aluminum phosphate (AlPO4) in F-43m, no. 216, on the lattice of AlVO4; PET-OMAD-S (machine-learned potential) (remark: without LO-TO splitting); maximum zone-center phonon frequency (no LO-TO splitting): 940 cm-1
Ga3Hf2Zr in Cmmm, no. 65, +2.25% biaxial strain in the (001) plane; DFT (r2SCAN); V/N: 18.7 Å³ per atom
HfNbN2 in Pmma; vdW-DF-cx; ΔEf: -1.60 eV atom⁻¹
CdGa4P4Se in R3m; DFT (LDA); V/N: 21.0 Å³ per atom
C4CrSi2Ti in P3m1, no. 156; BLYP; DOS within ~0.2 eV of EF: 0.234 states/eV per atom; spin polarization near the Fermi level: 18.00 %; highest spin magnetic moment among all atomic sites: 1.946 Bohr magnetons
CuGeTe in Pmn2_1, no. 31; DFT-PBEsol; V/N: 20.5 Å³ per atom
delafossite PdCoO2 in R-3m, -1.6% biaxial strain in the (10-10) plane; PET-OMat-S (machine-learned potential) (remark: without LO-TO splitting); maximum zone-center phonon frequency (no LO-TO splitting): 713 cm-1; vs experiment: unstrained PdCoO2 (delafossite, R-3m): highest zone-centre phonon = 730 cm⁻¹ (single crystal)
C6NbTa3Ti2 in P3m1, no. 156; DFT (r2SCAN); unit-cell edge length a: 3.131 Å; lattice constant c: 15.31 Å; mass density: 10.27 g/cc; average distance from each atom to its closest neighbor: 2.205 Å
Ni2RuW in I4/mmm, no. 139; DFT-PBEsol; directionally averaged resistivity–mean free path product: 9.326 10⁻¹⁶ Ω m²; in-plane ρ0 × λ (⊥ c): 9.682 10⁻¹⁶ Ω m²; c-axis resistivity–mean free path product: 8.688 10⁻¹⁶ Ω m²; total energy with respect to the I-4m2 structure: 26.20 meV per atom; νH: 0.313; longitudinal wave speed cL in a polycrystal: 5.824 km s⁻¹
Si in P21/m, at 2 GPa; DFT-PBEsol (remark: without LO-TO splitting); maximum zone-center phonon frequency (no LO-TO splitting): 554 cm-1; vs experiment: Si (diamond cubic, Fd-3m) at ambient pressure: highest zone-centre phonon = 520 cm⁻¹ (single crystal, micro-Raman)
As2Au3H3La3Sb in R3, no. 146; DFT-PBEsol; V/N: 18.8 Å³ per atom
BaN2Zr in P4/nmm, no. 129, at 8 GPa; DD-PBE0; calculated minimum vertical band gap: 1.938 eV; vs experiment: BaN2Zr (P4/nmm) at ambient pressure: smallest direct gap = 1.99 eV (298 K, diffuse reflectance)